Within r²SCAN+rVV10, tetragonal Na₃Cl (P4/mmm) is found to have a net spin moment of 0.0 μB/atom.
orthorhombic ZrRuB₃ (Cmcm) was studied in DFT (PBEsol), where its net spin moment equals 0.0 μB/atom.
monoclinic dilithium cuprate (C2/m) was studied in r2SCAN meta-GGA, where its net spin moment equals 0.0 μB/atom. When Li2CuO2 (Immm) is measured, the saturation moment per atom is 0.198 μB (single crystal, in a saturating field, 1.45 K, pulsed-field magnetization to 60 T).
Within r²SCAN+rVV10, orthorhombic arsenic anhydride is found to have a net spin moment of 0.0 μB/atom.
Within r2SCAN meta-GGA, trigonal LiCeCo₂P₂ (P-3m1) (remark: the magnetic order is undecided) is found to have a net spin moment of 0.0 μB/atom.
Within r²SCAN+D4, Bi2Ga2Te5 (P-3m1) is found to have a net spin moment of 0.0 μB/atom.
Within r2SCAN meta-GGA, BeB2S4 (Pc) is found to have a net spin moment of 0.0 μB/atom.
Cu2SeS (P-4m2) was studied in r2SCAN meta-GGA, where its net spin moment equals 0.0 μB/atom.